First-principles data

Ba4SrAu2O8 (I4/mmm, #139)
functional: r2SCAN
cell volume per atom: 17.1 Å³/atom

LaSnTaO6 (Pna21, #33)
functional: r2SCAN
cell volume per atom: 13.3 Å³/atom

CuGaO2 (Pna21, #33)
functional: r2SCAN+rVV10
cell volume per atom: 11.7 Å³/atom
experimental value: volume 11.90 Å³/atom (293 K, diffraction)

Ni2Ge (P-62m, #189)
functional: r2SCAN
cell volume per atom: 11.7 Å³/atom